Computed values

Calculations on ZnN2H4S (P21) with GGA-PBEsol yield a volume per atom of 10.0 A^3/atom. With GGA-PBEsol, we obtain for SnSi2Ge3 (P3m1) (at 2 GPa) a volume per atom of 22.9 A^3/atom. Calculations on ordered W0.5Mo0.5OS (P-6m2) (under an applied pressure of 6 GPa) with LDA yield a volume per atom of 13.0 A^3/atom. Calculations on luzonite-type Ga0.75Al0.25As (under an applied pressure of 2 GPa) with r²SCAN yield a volume per atom of 22.2 A^3/atom. Calculations on rock-salt SrTe (Fm-3m) (+0.8% biaxial strain in the (001) plane) with r²SCAN yield a volume per atom of 38.3 A^3/atom. Calculations on ordered Zr0.75Ti0.25O2 (I-42m) (under biaxial strain of +0.75% in the (001) plane) with GGA-PBE yield a volume per atom of 11.4 A^3/atom. With SevenNet-l3i5 (machine-learned potential), we obtain for fluorite hafnium(IV) oxide a volume per atom of 10.9 A^3/atom. Experimentally, it has a volume of 11.15 Å³/atom (diffraction). With GGA-PBE, we obtain for ordered Ta0.25Nb0.75N (Cmmm) a volume per atom of 10.8 A^3/atom.